Q: What does HSE give for rutile RuO2 (+1% (110) biaxial strain)?
A: The computed band gap is 0.0 eV.
When unstrained RuO2 (P42/mnm) is measured, the band gap is 0 eV (a metal, no gap).

Task: estimate the HSE06+D3 result for rhombohedral HfSn2Se6 (R-3, #148) ((0001) in-plane biaxial strain of +2%, no out-of-plane cell relaxation).
Answer: computed band gap 0.8 eV

Q: What does HSE give for tetragonal BaCa2NP (P4/mmm, #123) (at 6 GPa)?
A: The computed band gap is 0.4 eV.

Q: What does B3PW91 give for stishovite (SiO2) (P42/mnm)?
A: The computed band gap is 7.5 eV.
When SiO2 (P42/mnm) is measured, the optical gap is 8.75 eV (single crystal, 290 K, optical absorption threshold).

Task: estimate the r²SCAN result for orthorhombic TaV2C (Cmcm, #63).
Answer: computed band gap 0.0 eV

Task: estimate the r2SCAN+D3(BJ) result for GeI3 (R-3) (at 2 GPa).
Answer: computed band gap 1.8 eV

Q: What does HSE give for TaMoC2 (P-6m2) (+4.5% shear strain between [0001] and [11-20])?
A: The computed band gap is 0.0 eV.

Q: What does GGA-PBEsol give for orthorhombic ordered Cd0.75Hg0.25Te (Fmm2, #42) (under uniaxial strain of -0.75% in the [110] direction) (remark: doubtful: it relaxed to a cell whose proportions differ from the given one's by over 8%)?
A: The computed band gap is 0.2 eV.
Experiment gives Cd0.75Hg0.25Te (alloy, F-43m) an optical gap of 1.03 eV (film, electrodeposited, annealed at 300 C, optical absorption).

Q: What does vdW-DF2 give for monoclinic BaSbO3 (C2/m, #12)?
A: The computed band gap is 0.3 eV.
As measured, BaSbO3 (breathing-distorted cubic perovskite, Fm-3m) has a smallest direct gap of 2.54 eV (powder, 300 K, diffuse reflectance spectroscopy).

Task: estimate the HSE06@PBE result for trigonal PbHgS2 (P3m1, #156) (at 2 GPa).
Answer: computed band gap 1.4 eV

Task: estimate the HSEsol result for La2AsPO8 (I-4) (+2% uniaxial strain along [100]).
Answer: computed band gap 6.3 eV

Q: What does HSE give for Y3ScPt4Ag4 (Cm) (+1.2% uniaxial strain along [100])?
A: The computed band gap is 0.0 eV.